When Cd2Zn3O5 in R3m (+3% biaxial strain in the (10-10) plane) is calculated with CHGNet 0.3.0+D3(BJ) (machine-learned potential), the energy relative to the unstrained cell is 9.876 meV/atom and the mean in-plane stress, positive in tension is 3.829 GPa.
When SnGeO$_{4}$ in Cmmm (+1.5% [010]/[001] shear strain) is calculated with GGA-PBE, the mean distance to the nearest neighbour is 1.947 Å, the shortest distance from O to its first shell of neighbours is 1.909 Å and the longest distance from O to its first shell of neighbours is 2.108 Å.
We ran GGA-PBE on Ni$_{4}$Si$_{3}$Ge in Pm (remark: doubtful: the k-mesh, or the interpolation on it, may be too coarse) and found that its density of states within about 0.2 eV of the Fermi level is 0.269 states/eV per atom.
When Al$_{4}$Cu in Ccce (at a pressure of 10 GPa) is calculated with GGA-PBEsol, the theoretical band gap is 0.00 eV.
We ran PBE+D3(BJ) on LiBiO3 in R-3c (remark: without LO-TO splitting) and found that its highest zone-center phonon frequency is 594 cm⁻¹.
We ran LDA on ScAlO3 in R3c and found that its hole mass (harmonic mean over directions) is 1.075 m_e, its shear modulus (Hill average) is 109.4 GPa, its Young's modulus (Hill average) is 276.6 GPa, its elastic constant C11 is 404.3 GPa and its elastic constant C12 is 188.4 GPa. Measurements on ScAlO3 (perovskite, Pnma) find a shear modulus of 140 GPa (isotropic aggregate value).
We ran PBE+D3(BJ) on HgO in P3221 (+0.75% biaxial strain in the (0001) plane) and found that its lowest optical phonon at the zone centre (negative if imaginary) is 35.81 cm⁻¹.
We ran PBEsol0 on GaAlBP3 in P3m1 and found that its theoretical band gap is 2.16 eV.
We ran PET-MAD-S 1.6 (machine-learned potential) on InAl2P2As in P3m1 and found that its formation energy is -0.57 eV per atom.
We ran GGA-PBEsol on hexagonal Li3Sb in P63/mmc and found that its volume is 19.3 Å³ per atom. Experiment gives Li3Sb (P63/mmc) a volume of 19.88 Å³/atom (diffraction).
When SnSiO$_{4}$ in Pmmm (at a pressure of 10 GPa) is calculated with GGA-PBE, the lattice constant a is 2.950 Å, the lattice constant b is 6.319 Å, the lattice constant c is 6.428 Å, the density is 5.842 g/cm³, the mean distance to the nearest neighbour is 1.867 Å and the shortest distance from Sn to its first shell of neighbours is 1.934 Å.
When TaMoS$_{4}$ in P$\bar{6}$m2 is calculated with rVV10, the density of states within about 0.2 eV of the Fermi level is 0.427 states/eV per atom, the shear modulus (Hill average) is 29.76 GPa, the Young's modulus (Hill average) is 75.93 GPa, the elastic constant C11 is 192.8 GPa, the elastic constant C12 is 60.43 GPa and the elastic constant C13 is 11.30 GPa.